Q: What does DFT (PBE) give for the (10-10) surface of indium mononitride (12.4 Å film)?
A: The VBM depth below vacuum is 5.13 eV.

Q: What does LAK give for the (1 1 0) surface of YSc4N5 [I4/m, No. 87] (10.2 Å film)?
A: The VBM depth below vacuum is 4.16 eV.

Task: estimate the DFT (PBE) result for a neutral O vacancy in a sheet of HfO2 (36-atom cell) (remark: doubtful).
Answer: VBM depth below vacuum 4.65 eV

In experiments on the (001) surface of TiO2 (P42/mnm), the ionisation energy is 7.57 eV (single crystal, (001) face, UPS work function plus XPS valence-band edge).
Task: estimate the DFT (PBEsol) result for the (0 0 1) surface of rutile titanium(IV) oxide (7.4 Å film).
Answer: VBM depth below vacuum 5.71 eV

Q: What does r2SCANh give for the (1 1 0) surface of Sc2AlN3 [I4/mmm, No. 139] (8.8 Å film)?
A: The VBM depth below vacuum is 4.11 eV.

Task: estimate the DFT (PBE) result for the (11-20) surface of rhombohedral Bi [R-3m] (6.9 Å film).
Answer: VBM depth below vacuum 4.44 eV

Q: What does PBE+D3(BJ) give for a substitutional Si atom in a sheet of carbon (1 in 32) (remark: doubtful)?
A: The VBM depth below vacuum is 4.11 eV.

Task: estimate the rVV10 result for a 2D slab of GeBi2Te4 [R-3m, No. 166] (2 layers).
Answer: VBM depth below vacuum 5.06 eV

Task: estimate the PBE0@PBE result for the (0001) surface of β-trigermanium tetranitride (4.6 Å film).
Answer: VBM depth below vacuum 7.29 eV

Task: estimate the DFT-LDA result for a 2D slab of CdI2-type stannic selenide (5 layers).
Answer: VBM depth below vacuum 6.02 eV

Q: What does HSE06@PBE give for a (001)-oriented slab of silicon(IV) oxide (about 9 Å thick)?
A: The VBM depth below vacuum is 9.27 eV.

Measurements on Ge2SSe (alloy, Pnma) find an ionisation energy of 5.6 eV (XPS).
Q: What does DFT-LDA give for a sheet of Ge2SSe [Pmc21] (3 layers) (remark: doubtful)?
A: The VBM depth below vacuum is 4.98 eV.

Task: estimate the r2SCAN+D3(BJ) result for a 2D slab of beta-indium(II) selenide [P6_3/mmc, No. 194] (3 layers).
Answer: VBM depth below vacuum 5.79 eV

In experiments on SnO (P4/nmm), the ionisation energy is 4.65 eV (film, p-type, measured in air, photoelectron spectroscopy in air).
Task: estimate the HSE06+D3(BJ)-ATM result for a 2D slab of tin(II) oxide [Pmn2_1, No. 31] (2 layers).
Answer: VBM depth below vacuum 5.69 eV

Task: estimate the HSE06+D3(BJ)-ATM result for the (0 1 0) surface of PdSeS [Pca2_1, No. 29] (17.1 Å film).
Answer: VBM depth below vacuum 4.66 eV

Task: estimate the HSEsol result for a neutral Zr-site vacancy in a sheet of Hf2ZrS6 (36-atom cell).
Answer: VBM depth below vacuum 6.97 eV